Formula  Space group  Theory  Volume per atom [A^3/atom]  measured
Pb2TiRuO6  P4/mmm, no. 123  MACE-MPA-0 (machine-learned potential)  12.7  -
YScN2  P3m1, no. 156  PET-MAD-S 1.6 (machine-learned potential)  13.0  -
ordered PbGeSe0.5Te1.5  Pmmm, no. 47  r2SCAN  29.8  -
CsCl-type NiAl  -  PBE  12.1  volume = 11.96 Å³/atom (diffraction)